crystal, space group, system, method, volume [Å3/atom], experimental value
WTiC2, "R-3m, #166", -, DFT-PBE, 10.3, -
Ga2Al2SbAs3, Amm2, -, DFT-PBEsol, 24.2, -
Cr3Co9O16, "C222, #21", -, PBE+U, 10.5, -
W3SnS7Se, "P3m1, #156", -, GFN1-xTB (tight binding), 17.2, -
Cr3PO7, "R3m, #160", -, MACE-MPA-0 (machine-learned potential), 11.9, -
Ce3ZrO8, "C2/m, #12", pressure: 5 GPa, DFT-PBEsol, 12.2, -
gamma-titanium monoaluminide, "P4/mmm, #123", -, DFT-PBE, 16.2, -
Ti3V2Ge3, "P63/mcm, #193", under uniaxial strain of +0.8% in the [0001] direction, MACE-MPA-0 (machine-learned potential), 15.3, -
Ge3Si5, P3m1, -, Tersoff (force field), 21.0, -
lithium bromide (LiBr), "P63/mmc, #194", -, DFT-PBE, 20.8, LiBr (Fm-3m): volume 20.81 Å³/atom (diffraction)
Na3SbAs2Cl2, "Fmm2, #42", pressure: 6 GPa, DFT-PBEsol, 20.2, -
cubic sodium metaniobate, -, -, MACE-MPA-0+D3(BJ) (machine-learned potential), 12.7, volume 12.24 Å³/atom (diffraction)